DFT results

Formula, Space group, System, Theory, Remark, Result, lab value
monoclinic Zr2Nb2C3(001) surface, "C2/m, #12", film thickness 10.7 Å, DFT-r2SCAN, -, calculated band gap 0.00 eV, -
orthorhombic Pb2SnS3(010) surface, "Pmmn, #59", film thickness 6.2 Å, DFT-r2SCAN, -, conduction band minimum below the vacuum level 3.46 eV, -
La2Pd6Al, P-3m1, "(10-10) surface, 9.9 Å film", DFT-r2SCAN, -, mean nearest-neighbour (NN) spacing 2.574 angstrom; film thickness (nucleus to nucleus) 8.233 angstrom; shortest interatomic distance 2.434 angstrom, -
orthorhombic TiNi5, "Cmmm, #65", -, DFT-r2SCAN, -, V/N 11.1 Å^3/atom, -
CaGa4O7, C2/c, "S substituting for O (site 1 of 4), 1 in 14", DFT-r2SCAN, -, lattice parameter a 13.66 angstrom; cell parameter along the b axis 9.298 angstrom; length of lattice vector c 5.621 angstrom; avg. dopant–NN distance (2 neighbors) 2.221 angstrom; relative variation of the volume per atom 5.579 %, -
monoclinic NiRh7Pd2, "C2, #5", -, MACE-MPA-0 (machine-learned potential), -, "GH 106.7 GPa; E_Hill 278.1 GPa; Γ-point frequency of the computational cell's topmost phonon branch 222.5 1/cm; energy of mixing ΔE_mix (reference states: Rh4Pd and Ni4Pd, both in space group Immm) 11.12 meV per atom; Poisson's ratio from the Hill-averaged bulk and shear moduli 0.303; polycrystalline longitudinal elastic wave velocity vl 5.694 km/s", -
tetragonal Mn2FeSi, "I4/mmm, #139", "neutral vacancy on the Si sublattice (V(Si)), relative to the pure elements, supercell of 32 atoms", DFT-r2SCAN, doubtful: the cell may not be fully relaxed, formation energy 3.37 eV, -
CaMgAgGa, F-43m, "Au substituting for Ag, 1 in 8", r2SCAN+SOC, -, mean density of states in a window of roughly ±0.4 eV centred on EF 0.411 states/eV per atom, -
monoclinic CsNaZnS2(001) surface, "C2/c, #15", film thickness 8.2 Å, DFT-HSE06, -, E_vac − E_VBM 4.89 eV, -
Mg6Ga5Al, Immm, "(001) surface, 19.2 Å film", DFT-HSE06, doubtful, mean density of states in a window of roughly ±0.2 eV centred on EF 0.337 states/eV per atom, -
Cs2La2SSe3, P3m1, "As substituting for Se (site 3 of 3), 1 in 12", r2SCAN+rVV10, -, net spin magnetic moment per cell 1 μB; largest on-site spin moment 0.557 μB, -
tetragonal ordered Ga0.4Al0.6N(001) surface, "I4/mmm, #139", film thickness 10.3 Å, HSE03, -, calculated Eg^dir 3.858 eV, "Ga0.4Al0.6N (alloy, P63mc): band gap 5.0 eV (film, 10 K, band-edge photoluminescence peak)"
monoclinic ZrGe2Si3N8, "Cc, #9", "neutral Si-on-Ge antisite defect (Si(Ge)) (site 1 of 2), 28 atoms/cell", DD-r2SCANH, -, calculated widest DOS gap near the Fermi level EF 5.165 eV; calculated HOMO-LUMO gap 5.165 eV, -
orthorhombic Ca2In8Sn, "Cmmm, #65", "Sc incorporated on the Ca sublattice (Sc(Ca)), 1 of 6 replaced", DFT-PBEsol, -, mean density of states in a window of roughly ±0.4 eV centred on EF 0.493 states/eV per atom, -
cubic BaLaAl2O6, "Fm-3m, #225", "neutral vacancy on the O sublattice (V(O)), relative to the pure elements, supercell of 40 atoms", DFT-r2SCAN, -, formation energy 0.13 eV, -
orthorhombic Pt3Si, "Pnma, #62", "Au incorporated on the Pt sublattice (Au(Pt)) (10-fold site), Au doping level: 4.17%", r2SCAN+SOC, -, mean density of states in a window of roughly ±0.4 eV centred on EF 0.308 states/eV per atom, -
tetragonal In8Se(100) surface, "I4/mmm, #139", film thickness 11.3 Å, DFT-r2SCAN, -, mean nearest-neighbour (NN) spacing 3.089 angstrom; film thickness (nucleus to nucleus) 9.458 angstrom; shortest interatomic distance 2.970 angstrom, -
hexagonal CaCdPH, "P63mc, #186", -, DFT (LDA), -, calculated band gap 0.90 eV, -
orthorhombic Ag2SbS3(010) surface, "Imm2, #44", film thickness 11.8 Å, r2SCAN+SOC, doubtful: it includes the strain energy of another functional's geometry, γ_surf 0.27 J/m2, -
trigonal Ti2AgAl3, "P3m1, #156", -, AM05, -, mean density of states in a window of roughly ±0.4 eV centred on EF 0.721 states/eV per atom, -
tetragonal Mg5Zn4(100) surface, "I4/mmm, #139", film thickness 4.4 Å, DFT-HSE06, -, mean density of states in a window of roughly ±0.2 eV centred on EF 0.418 states/eV per atom, -
α-molybdenum trioxide, -, "Ge incorporated on the Mo sublattice (Ge(Mo)), Ge doping level: 25%", DFT (LDA), -, net spin magnetic moment per cell 2 μB; largest on-site spin moment 0.814 μB, -
tetragonal Ag2In2Sn(100) surface, "P4/mbm, #127", film thickness 8.2 Å, DFT-PBEsol, doubtful, mean density of states in a window of roughly ±0.2 eV centred on EF 0.443 states/eV per atom, -
tetragonal Ba2Pt3AuGa4, "P-4m2, #115", "neutral vacancy on the Pt sublattice (V(Pt)) (4-fold site), relative to the pure elements, supercell of 30 atoms", MACE-MPA-0 (machine-learned potential), -, formation energy 1.24 eV, -